First-principles data

ordered Cd2Ge0.5Si0.5O4 [I-4], at the lattice parameters of Zn4GeSiO8 by GGA-PBEsol → computed band gap 1.2 eV
GeBi2Sb2Se7 [P-3m1] by GLLB-SC → hole mass (harmonic mean over directions) 0.157 m_e
CuAlCr4S8 [F-43m], under biaxial strain of +2% in the (111) plane, other dimensions fixed by GGA-PBE → largest spin moment on one atom 3.039 μB [experiment: unstrained CuAlCr4S8 (F-43m): ordered moment = 2.2 μB (for Cr, 2 K, powder neutron diffraction)]
ordered SnS0.75Se0.25 [Imm2] by rev-vdW-DF2 → lattice constant a 4.134 Å, lattice constant b 8.290 Å, lattice constant c 11.58 Å, density 5.441 g/cm³, mean distance to the nearest neighbour 2.638 Å, shortest distance from S to its first shell of neighbours 2.604 Å
tetragonal Cu2HgI4, uniaxial strain ∥ [110]: +2.4% by GGA-PBE → mean transverse strain -0.583 %
t-HfO2, under biaxial strain of -3% in the (001) plane by GGA-PBE (remark: doubtful) → lowest optical phonon at the zone centre (negative if imaginary) 104.3 cm⁻¹
Na2SnO2 [P2_12_12_1] by SevenNet-l3i5+D3(BJ) (machine-learned potential) → bulk modulus 35 GPa
rock-salt InN, under biaxial strain of +2.4% in the (001) plane by MACE-MPA-0 (machine-learned potential) (remark: without LO-TO splitting) → top optical phonon 293 cm⁻¹ [experiment: InN (F-43m): highest zone-centre phonon = 457 cm⁻¹ (film, Raman scattering)]
GeSi5 [Imm2], ε = +3% along [001], all other strain components zero by Tersoff (force field) → lowest optical phonon at the zone centre (negative if imaginary) 170.1 cm⁻¹
anhydrite (CaSO4) by r2SCAN+rVV10 → computed smallest direct gap 7.302 eV
ordered MgSn0.5Ge0.5O3 [R3] by HSE06@PBE → computed band gap 5.2 eV
Cs2CoS2 [Ibam] by LDA → density of states within about 0.2 eV of the Fermi level 0.696 states/eV per atom, spin polarisation near the Fermi level -90.83 %, largest spin moment on one atom 2.117 μB